First-principles data

| Formula | Space group | Case | Method | Result | experimental value |
|---|---|---|---|---|---|
| Na5Co2OsO8 | C2/m, no. 12 | - | r2SCAN | density ρ 5.56 g/cm3; cohesive energy E_c 4.34 eV per atom | - |
| alpha-Al2O3 | R-3c, no. 167 | - | HSE06 | computed smallest direct band-gap energy E_g,dir 8.14 eV | band gap 9.0 eV |
| RbHgFeF6 | F-43m | - | r2SCAN+U | heat of formation -2.39 eV per atom | - |
| HfNb2O7 | P63/mmc | - | PBE | atomic volume 22.8 Å3/atom | - |
| BaLa2TiS5 | I4/mcm, no. 140 | - | PBE | net magnetization 0.00 Bohr magnetons per atom | - |
| W2RhB2 | Cmmm, no. 65 | - | r2SCAN | rigidity modulus 130 GPa; elastic modulus (E) 343 GPa | - |
| Ca3NTe | Pm-3m, no. 221 | - | PBE | atomic volume 23.2 Å3/atom | - |
| Ba2SrAg3P3 | P-6m2, no. 187 | - | HSEsol | heat of formation -0.84 eV per atom | - |
| Mn2Al2O7 | C2/m, no. 12 | - | r2SCAN+U | computed smallest direct band-gap energy E_g,dir 2.56 eV | - |
| Li2Ga2Te3 | C2/m | - | HSE06 | computed electronic band gap 1.46 eV | - |
| NaBiSnS4 | Pnma, no. 62 | - | r2SCAN | net magnetization 0.00 Bohr magnetons per atom | - |
| TlCuThSe3 | Cmcm, no. 63 | - | r2SCAN | density ρ 7.33 g/cm3; E_hull (compound itself excluded from the hull) -36 meV atom⁻¹; cohesive energy E_c 4.49 eV per atom | - |
| YCoSi2 | Cmcm, no. 63 | - | r2SCAN | density ρ 5.26 g/cm3; E_hull (compound itself excluded from the hull) -6 meV atom⁻¹; cohesive energy E_c 5.29 eV per atom; electronic density of states at the Fermi level N(E_F) 0.44 per eV per atom | - |
| LuCo2 | I4_1/amd, no. 141 | - | PBE with spin-orbit coupling, self-consistent | anisotropy constant K from self-consistent PBE calculations 0.69 MJ/m³; anisotropy energy per magnetic atom calculated self-consistently with PBE 0.095 meV | - |
| K5GaTi2O8 | P-1, no. 2 | spin-restricted | r2SCAN+rVV10 | atomic volume 19.1 Å3/atom | - |
| V3NiB3 | Cmcm | - | r2SCAN | atomic volume 9.2 Å3/atom | - |
| Li2TcBr6 | R-3, no. 148 | - | r2SCAN+rVV10 | atomic volume 25.2 Å3/atom | - |
| CaPt6B4 | P-3m1, no. 164 | spin-restricted | r2SCAN | heat of formation -0.45 eV per atom | - |
| K2ZnGe3 | P6/mmm, no. 191 | spin-restricted | r2SCAN | rigidity modulus 24 GPa; elastic modulus (E) 59 GPa | - |
| Ac4Te5S | P2_1/m, no. 11 | - | r2SCAN+rVV10 | atomic volume 35.7 Å3/atom | - |
| CuFeCl4 | I-4 | - | r2SCAN+U | density ρ 2.86 g/cm3; E_hull (compound itself excluded from the hull) 56 meV atom⁻¹ | - |
| Pb2SiO3(TeO3) | Pmc2_1, no. 26 | - | r2SCAN | heat of formation -1.75 eV per atom | - |
| Na2MnIrO6 | C2/m, no. 12 | - | r2SCAN+U | atomic volume 10.3 Å3/atom | - |
| Ac2NiMnO6 | Fm-3m | transition: Curie | r2SCAN+U fit to orders | θ_CW (fit to energies of magnetic configurations) 461 K; spin-wave bandwidth from exchange constants fitted to magnetic orderings 265 meV; spin wave stiffness coefficient from exchange constants fitted to spin configurations 184 meV Å² | - |